Q: What does HSE06 give for the (100) face of matlockite (PbFCl) (P4/nmm, #129) (t_film = 8.1 Å)?
A: The E_vac − E_VBM is 7.4 eV.

Task: estimate the r²SCAN result for cubic MoCo₃ (Pm-3m, #221).
Answer: net magnetic moment μ 0.3 Bohr magnetons per atom

Task: estimate the PBE result for CsFeSe2 (Immm) (remark: doubtful: the average over energy may be far from the value at the Fermi level itself, and can even change the other way).
Answer: degree of spin polarisation around EF 50.90 %

Task: estimate the PBE result for a neutral scandium vacancy in hexagonal ScTaN₂ (P6₃/mmc, #194) (periodic cell with 32 atoms).
Answer: mean radial shift ⟨Δr⟩ of the defect's first neighbours (negative if inward) 0.080 Å and max. displacement of host atoms 0.084 Å

Q: What does SevenNet-l3i5+D3(BJ) (machine-learned potential) give for orthorhombic RbAlHf₂S₅O (Amm2, #38)?
A: The compression modulus is 74 GPa.

Q: What does PBEsol give for the (11-20) surface of In3P2Sb (P3m1) (6.5 Å film)?
A: The average nearest-neighbor distance ⟨dNN⟩ is 2.581 Å, the height difference between the highest and lowest nuclei in the film is 5.264 Å and the minimum distance between any two atoms is 2.513 Å.

Q: What does r2SCAN+SOC give for the (10-10) face of trigonal TaNbC₂ (P-3m1, #164) (t_film = 13.5 Å)?
A: The workfunction is 4.6 eV.

Task: estimate the PBE result for the (10-11) face of rhombohedral PdIr (R-3m, #166) (t_film = 4.7 Å) (remark: doubtful: it includes the strain energy of another functional's geometry).
Answer: surface energy per unit area 2.0 J/m^2

Q: What does PBEsol give for Cu4Br3Cl (P-43m)?
A: The direction-averaged hole mass mh (harmonic mean) is 0.439 m₀, the shear modulus (VRH average) is 11.61 GPa, the Young's modulus E in the Hill approximation is 32.60 GPa, the highest Γ-point phonon frequency of the simulation cell is 225.9 1/cm, the mixing enthalpy with respect to F-43m CuCl and F-43m CuBr is 3.004 meV atom⁻¹ and the isotropic Poisson ratio (VRH) is 0.403.

Q: What does PBEsol give for the (100) face of monoclinic WP₂ (C2/m, #12) (t_film = 11.1 Å)?
A: The surface energy per unit area is 1.8 J/m^2.

Task: estimate the WC result for an ultrathin sheet of Cr₂Si₂Te₅S.
Answer: largest on-site spin moment 2.862 μB

Q: What does PBE+D3(BJ) give for B1 AlN (remark: doubtful: it includes the strain energy of another functional's geometry)?
A: The ΔHf is -1.3 eV/atom.
In the lab, AlN (P63mc) shows a formation enthalpy of -318 kJ/mol (298 K, Kubaschewski thermochemical tables).

Task: estimate the PBEsol result for the (010) surface of TiVSi4 (Amm2) (8.6 Å film).
Answer: workfunction 4.5 eV

Task: estimate the PW91 result for the (11-20) surface of MoSiC2 (P3m1) (9.4 Å film).
Answer: computed bandgap energy 0.0 eV

Q: What does r2SCAN+SOC give for Ta3NbC4 (Cmmm)?
A: The electronic density of states near the Fermi level (within about 0.4 eV) is 0.307 states/eV per atom.

Q: What does PBE give for the (001) face of cristobalite-type GeO₂ (P4₁2₁2, #92) (t_film = 7.3 Å)?
A: The average nearest-neighbor distance ⟨dNN⟩ is 1.727 Å, the height difference between the highest and lowest nuclei in the film is 6.857 Å and the minimum distance between any two atoms is 1.639 Å.

Q: What does HSE03 give for the (100) face of TiO₂(B) (t_film = 11.7 Å)?
A: The computed minimum direct band gap is 4.288 eV.
Experiment gives bulk TiO2 (anatase, I41/amd) a smallest direct gap of 3.98 eV (experiment quoted from earlier work).

Q: What does r2SCAN+rVV10 give for the (100) face of monoclinic RuNiGe₂ (P2₁, #4) (t_film = 9.5 Å)?
A: The workfunction is 4.5 eV.

Task: estimate the PBE result for orthorhombic HfTi₃ (Imm2, #44).
Answer: average nearest-neighbor distance around Ti (CN = 12) 2.977 Å

Task: estimate the r²SCAN result for tetragonal PdGa₅ (I4/mcm, #140).
Answer: unit-cell edge length a 6.429 Å and c-axis length 9.927 Å
Experiment gives it a = 6.435, c = 9.987 Å (powder XRD).

Q: What does PBEsol give for a neutral Cl vacancy in Cu3TeS3Cl (R3m) (32-atom cell, from the pure elements)?
A: The formation enthalpy is 2.2 eV.

Q: What does PBEsol give for WC-type VN (P-6m2, #187) (remark: doubtful)?
A: The electronic density of states near the Fermi level (within about 0.2 eV) is 0.152 states/eV per atom.

Task: estimate the r²SCAN result for a neutral strontium vacancy in tetragonal Sr₂ZrRuO₆ (I4/m, #87) (30-atom supercell, referenced to the pure elements) (remark: doubtful: it includes the strain energy of another functional's geometry).
Answer: formation enthalpy 5.8 eV

Task: estimate the PBE result for antimony substituting for silicon (site 2 of 2) in 4H-SiC (1-in-16 doping, with +1.2% equibiaxial strain parallel to (0001)) (remark: doubtful).
Answer: substitution energy E_sub 4.5 eV